DFT results

Task: estimate the DFT-PBEsol result for Al3As2InN2 (P3m1, trigonal) (remark: without LO-TO splitting).
Answer: highest phonon wavenumber at q = 0 (without LO–TO splitting) 666 cm⁻¹

Q: What does HSE06+D3(BJ) give for Nb4S5Se3 (P3m1, trigonal) (remark: without LO-TO splitting)?
A: The highest phonon wavenumber at q = 0 (without LO–TO splitting) is 413 cm⁻¹.

Task: estimate the DFT-PBEsol result for PbNbO3 (Pm-3m) (remark: without LO-TO splitting).
Answer: highest phonon wavenumber at q = 0 (without LO–TO splitting) 548 cm⁻¹

Q: What does MACE-MPA-0 (machine-learned potential) give for Ni2PdSn4 (R-3m, rhombohedral) (remark: without LO-TO splitting)?
A: The highest phonon wavenumber at q = 0 (without LO–TO splitting) is 192 cm⁻¹.

Task: estimate the r²SCAN+rVV10 result for SSe2TeTi2 (P3m1, trigonal) (remark: without LO-TO splitting).
Answer: highest phonon wavenumber at q = 0 (without LO–TO splitting) 356 cm⁻¹

Task: estimate the DFT-PBEsol result for AuNbTi (P4/nmm, tetragonal) (+0.8% uniaxial deformation along [100]) (remark: without LO-TO splitting).
Answer: highest phonon wavenumber at q = 0 (without LO–TO splitting) 247 cm⁻¹

Q: What does DFT-r2SCAN give for GaInPSb (Pmm2, orthorhombic) ((100)-plane biaxial strain: +1%) (remark: without LO-TO splitting)?
A: The highest phonon wavenumber at q = 0 (without LO–TO splitting) is 299 cm⁻¹.

Q: What does DFT-r2SCAN give for Cl6HfRb2 (P-3m1, trigonal) (remark: without LO-TO splitting)?
A: The highest phonon wavenumber at q = 0 (without LO–TO splitting) is 333 cm⁻¹.

Task: estimate the DFT-HSE06 result for BaO18Pb2V6 (C2, monoclinic) (+1.5% shear deformation between [001] and [010]) (remark: without LO-TO splitting).
Answer: highest phonon wavenumber at q = 0 (without LO–TO splitting) 1022 cm⁻¹

Task: estimate the PET-OMat-S (machine-learned potential) result for As2In3KTe2 (P-4m2, tetragonal) (remark: without LO-TO splitting).
Answer: highest phonon wavenumber at q = 0 (without LO–TO splitting) 203 cm⁻¹

Q: What does SG4 give for L12 Pd3Sn (Pm-3m, cubic) ((111)-plane biaxial strain: +0.75%) (remark: without LO-TO splitting)?
A: The highest phonon wavenumber at q = 0 (without LO–TO splitting) is 207 cm⁻¹.

Q: What does MACE-MPA-0 (machine-learned potential) give for AlGdO3 (R-3c, rhombohedral) (remark: without LO-TO splitting)?
A: The highest phonon wavenumber at q = 0 (without LO–TO splitting) is 740 cm⁻¹.

Q: What does optB88-vdW give for NNb (Pm-3m, cubic) (remark: without LO-TO splitting)?
A: The highest phonon wavenumber at q = 0 (without LO–TO splitting) is 493 cm⁻¹.

Q: What does DFT-r2SCAN give for BeF6NaRb2 (Fm-3m, cubic) (remark: without LO-TO splitting)?
A: The highest phonon wavenumber at q = 0 (without LO–TO splitting) is 436 cm⁻¹.

Task: estimate the DFT-r2SCAN result for Al3Mn2Ru (P4/mmm, tetragonal) (remark: doubtful; without LO-TO splitting).
Answer: highest phonon wavenumber at q = 0 (without LO–TO splitting) 396 cm⁻¹

Task: estimate the DFT-r2SCAN result for Ga2N2NbTi3 (P3m1, trigonal) (remark: without LO-TO splitting).
Answer: highest phonon wavenumber at q = 0 (without LO–TO splitting) 591 cm⁻¹

Q: What does DFT-r2SCAN give for Mg2CdZnTe4 (P-4m2) (+2% biaxial strain in the (110) plane) (remark: without LO-TO splitting)?
A: The highest phonon wavenumber at q = 0 (without LO–TO splitting) is 289 cm⁻¹.

Task: estimate the r²SCAN+D4 result for AcRbSe2 (P63/mmc, hexagonal) (remark: without LO-TO splitting).
Answer: highest phonon wavenumber at q = 0 (without LO–TO splitting) 171 cm⁻¹

Task: estimate the DFT-PBEsol result for AuLaOS (Cmme, orthorhombic) (remark: without LO-TO splitting).
Answer: highest phonon wavenumber at q = 0 (without LO–TO splitting) 444 cm⁻¹

Task: estimate the DFT-r2SCAN result for Cd4Se3Te (Pmm2, orthorhombic) (remark: without LO-TO splitting).
Answer: highest phonon wavenumber at q = 0 (without LO–TO splitting) 183 cm⁻¹

Task: estimate the r²SCAN+D3(BJ) result for rock-salt MgSe (+2.4% uniaxial deformation along [001]) (remark: without LO-TO splitting).
Answer: highest phonon wavenumber at q = 0 (without LO–TO splitting) 206 cm⁻¹

Q: What does DFT-HSE06 give for CaCu4P2 (R-3m, rhombohedral) (lattice fixed to that of CaCu4As2) (remark: without LO-TO splitting)?
A: The highest phonon wavenumber at q = 0 (without LO–TO splitting) is 279 cm⁻¹.

Q: What does DFT-r2SCAN give for I3In2Na (Immm, orthorhombic) ((010)-plane biaxial strain: -3%) (remark: without LO-TO splitting)?
A: The highest phonon wavenumber at q = 0 (without LO–TO splitting) is 155 cm⁻¹.

Q: What does DFT-r2SCAN give for Ca2IN (P63/mmc, hexagonal) (remark: without LO-TO splitting)?
A: The highest phonon wavenumber at q = 0 (without LO–TO splitting) is 469 cm⁻¹.

Q: What does DFT-r2SCAN give for HfO8TiZr2 (I-42m, tetragonal) ((001)-plane biaxial strain: -1%) (remark: without LO-TO splitting)?
A: The highest phonon wavenumber at q = 0 (without LO–TO splitting) is 766 cm⁻¹.

Q: What does DFT-r2SCAN give for CuNa2PS4 (I-4, tetragonal) (remark: without LO-TO splitting)?
A: The highest phonon wavenumber at q = 0 (without LO–TO splitting) is 514 cm⁻¹.

Task: estimate the DFT-PBEsol result for MgO5Ti2 (Cmcm, orthorhombic) (remark: without LO-TO splitting).
Answer: highest phonon wavenumber at q = 0 (without LO–TO splitting) 974 cm⁻¹
In the lab, it shows a highest zone-centre phonon of 784 cm⁻¹ (at room temperature, by Raman spectroscopy, on a powder).

Q: What does DFT-r2SCAN give for GdHS (P63/mmc, hexagonal) (remark: without LO-TO splitting)?
A: The highest phonon wavenumber at q = 0 (without LO–TO splitting) is 1167 cm⁻¹.

Q: What does PET-MAD-S 1.6+D3(BJ) (machine-learned potential) give for AlRhF6 (R-3) (remark: without LO-TO splitting)?
A: The highest phonon wavenumber at q = 0 (without LO–TO splitting) is 648 cm⁻¹.

Task: estimate the DFT-PBEsol result for Nb7Ta2 (C2/m, monoclinic) ((100)-plane biaxial strain: -2%) (remark: without LO-TO splitting).
Answer: highest phonon wavenumber at q = 0 (without LO–TO splitting) 208 cm⁻¹

Q: What does HISS+SOC give for BiLi2O4Tl (I-42m, tetragonal) (remark: without LO-TO splitting)?
A: The highest phonon wavenumber at q = 0 (without LO–TO splitting) is 549 cm⁻¹.

Task: estimate the HSE06+D3 result for BrGaS (C2/m, monoclinic) (lattice fixed to that of AlSBr) (remark: without LO-TO splitting).
Answer: highest phonon wavenumber at q = 0 (without LO–TO splitting) 369 cm⁻¹